Calculated properties

Task: estimate the r²SCAN result for Ag7Cu2 (space group P-3m1).
Answer: lattice constant a 2.862 Å, lattice constant c 20.42 Å, density 10.12 g/cm³, mean distance to the nearest neighbour 2.737 Å and shortest distance between two atoms 2.471 Å

Q: What does PBEsol+DMFT give for the (110) intermetallic Sc5RhGa4 surface (space group P4/mmm) (4.7 Å thin film)?
A: The largest lasting moment of a d shell in the paramagnet is 0.017 μB, the largest instantaneous moment of a d shell is 1.196 μB and the mass enhancement of the quasiparticles is 1.002.

Task: estimate the r²SCAN+D4+SOC result for a neutral lanthanum-on-zinc antisite (La_Zn) (site 1 of 3) in intermetallic La2Ag3Zn4In (space group P-4m2) (30-atom simulation cell).
Answer: density of states within about 0.4 eV of the Fermi level 0.629 states/eV per atom

Q: What does GGA-PBEsol give for intermetallic FeCoPt2 (space group Pmmm)?
A: The net moment is 1.4 μB per atom.

Task: estimate the GGA-PBEsol result for the (010) surface of MoPd5 (space group Cmmm) (5.8 Å film).
Answer: work function 4.6 eV

Task: estimate the r²SCAN result for Co substituting for Cu in CuAl7 (space group P4/mmm) (1 in 4).
Answer: density of states within about 0.4 eV of the Fermi level 0.357 states/eV per atom

Task: estimate the r²SCAN+SOC result for In substituting for Mg in Mg2HfPd9 (space group P4/mmm) (1 in 4).
Answer: density of states within about 0.4 eV of the Fermi level 0.700 states/eV per atom

Task: estimate the GGA-PBEsol result for intermetallic ScAg5 (space group F-43m).
Answer: volume 18 Å³ per atom

Task: estimate the HISS result for the (100) magnesium dicarbide surface (space group P42/mnm) (11.8 Å thin film).
Answer: calculated smallest direct gap 4.509 eV

Q: What does PET-OMAD-S (machine-learned potential) give for a neutral scandium-on-barium antisite (Sc_Ba) (site 2 of 2) in barium scandium bismuth oxide (Ba3ScBi2O9) (space group P-3m1) (30-site supercell, all Δμ = 0 relative to the elemental phases)?
A: The defect formation energy is 0.5 eV.

Task: estimate the HSE result for a neutral zinc vacancy (V_Zn) (12-fold site) in intermetallic MgCu3Zn9 (space group P-1) (26-site supercell, all Δμ = 0 relative to the elemental phases) (remark: doubtful: it includes the strain energy of another functional's geometry).
Answer: defect formation energy 0.5 eV

Task: estimate the r²SCAN+rVV10 result for Sb substituting for Ge (site 2 of 3) in Ge5Te6 (space group C2/m) (1 in 15).
Answer: density of states within about 0.4 eV of the Fermi level 0.420 states/eV per atom

Q: What does HSE give for a nitrogen-on-oxygen substitution (N_O) (4-fold site) in calcium copper oxide (CaCu2O3) (space group Pmmn) (1-in-24 replacement) (remark: doubtful: the cells may differ in a second way, such as a distortion that only some of them made, so their differences needn't come from the stated change)?
A: The density of states within about 0.4 eV of the Fermi level is 0.183 states/eV per atom.

Q: What does mTASK give for a (010)-oriented surface of zirconium tantalum carbide (ZrTa5C6) (space group Cmmm) (6.7 Å thin film)?
A: The work function is 2.7 eV.

Q: What does vdW-DF-C09 give for intermetallic Mg4LaIr2 (space group P42/mnm)?
A: The density of states within about 0.4 eV of the Fermi level is 0.407 states/eV per atom.

Task: estimate the r²SCAN result for GdNi2Pd2In (space group Imm2).
Answer: density of states within about 0.4 eV of the Fermi level 0.629 states/eV per atom, spin polarisation near the Fermi level 14.42 % and largest spin moment on one atom 6.833 μB

Task: estimate the HSE result for a (101) slab of intermetallic Rh5Al (approx. thickness: 11 Å, orientation: {331} (parent cubic basis), substitution: Ir for outermost Rh).
Answer: calculated band gap 0.0 eV

Q: What does PET-OMat-S (machine-learned potential) give for TiNb5Co6 (space group Immm)?
A: The volume is 14 Å³ per atom.

Q: What does r²SCAN give for a (100) slab of intermetallic Ta4Cr (approx. thickness: 7 Å, orientation: {210} (parent cubic basis), substitution: Hf for outermost Ta)?
A: The work function is 3.6 eV.

Task: estimate the GGA-PBEsol result for Ag8As (space group I4/mmm).
Answer: bulk modulus 115 GPa

Q: What does r²SCAN give for the (110) intermetallic IrRhZnAl surface (space group F-43m) (4.2 Å thin film)?
A: The mean distance to the nearest neighbour is 2.531 Å, the distance between the film's outermost nuclei is 2.465 Å and the shortest distance between two atoms is 2.504 Å.

Task: estimate the vdW-DF-cx result for an aluminum-on-mercury substitution (Al_Hg) (site 2 of 2) in mercury zinc selenide (Hg3ZnSe4) (space group I-42m) (1-in-12 replacement).
Answer: calculated gap between filled and empty levels 0.000 eV

Experimentally, In5P2As3 (alloy, F-43m) has a band gap of 0.79 eV (film, 77 K, photoluminescence).
Task: estimate the HSE result for the (100) In5P2As3 surface (space group C2) (9.5 Å thin film).
Answer: calculated band gap 1.4 eV

Task: estimate the PET-OMat-S (machine-learned potential) result for a neutral zinc vacancy (V_Zn) (site 4 of 4) in cadmium zinc telluride (CdZn4Te5) (space group Cm) (30-site supercell, all Δμ = 0 relative to the elemental phases).
Answer: defect formation energy 2.2 eV

Q: What does N12 give for a neutral nitrogen vacancy (V_N) (next to 3 Ge) in SnGe5N8 (space group I-4) (28-atom simulation cell) (remark: doubtful: the moment doesn't fit the electron count, so bands are partly filled on this k-mesh)?
A: The net spin moment of the cell is 0.555 μB and the largest spin moment on one atom is 0.112 μB.

Task: estimate the r²SCAN+D3(BJ)+SOC result for a gallium-on-tin substitution (Ga_Sn) in a sheet of zirconium tin sulfide (ZrSnS4) (1-in-6 replacement) (remark: doubtful: it includes the strain energy of another functional's geometry).
Answer: substitution energy 0.8 eV

Q: What does MACE-MPA-0+D3(BJ) (machine-learned potential) give for a sheet of MgAl2Se4 (space group R-3m) (2 layers)?
A: The cleavage energy is 0.3 J/m².

Task: estimate the GGA-PBEsol result for a nickel-on-cobalt substitution (Ni_Co) in intermetallic CoAl11 (space group P-3m1) (1-in-4 replacement).
Answer: lattice constant a 2.824 Å, lattice constant c 26.94 Å, mean distance from the doped site to its 6 nearest neighbours 2.427 Å and change in volume per atom 0.114 %

Q: What does HSE give for intermetallic Rb2CdPb (space group Cmcm)?
A: The calculated widest gap near the Fermi level is 0.445 eV and the calculated gap between filled and empty levels is 0.445 eV.

Q: What does rev-vdW-DF2 give for a (010)-oriented surface of strontium silver germanide (Sr2Ag2Ge) (space group C2/c) (11.9 Å thin film)?
A: The work function is 3.0 eV.

Task: estimate the GGA-PBEsol result for magnesium manganese iridium boride (Mg2MnIr5B2) (space group P4/mbm) (remark: not the ground state).
Answer: lattice constant a 9.355 Å and lattice constant c 2.901 Å

Task: estimate the GGA-PBEsol result for a copper-on-platinum substitution (Cu_Pt) (next to 8 Co, 2 Nb and 2 Ti) in intermetallic Ti2NbCo6Pt3 (space group Pm) (1-in-6 replacement).
Answer: density of states within about 0.4 eV of the Fermi level 0.889 states/eV per atom, spin polarisation near the Fermi level -26.17 %, net spin moment of the cell 5.756 μB and largest spin moment on one atom 0.739 μB